Computed values

[r2SCAN] trigonal Ni2Al in P-3m1, trigonal: volume per atom = 11.2 Å³/atom
[r2SCAN] cubic ZrIrBe4 in F-43m, cubic: volume per atom = 11.1 Å³/atom
[r2SCAN+U] rhombohedral Na2NiPdF6 in R3, rhombohedral: volume per atom = 12.6 Å³/atom
[r2SCAN] CdTe: volume per atom = 35.2 Å³/atom [observed: volume = 34.01 Å³/atom (diffraction)]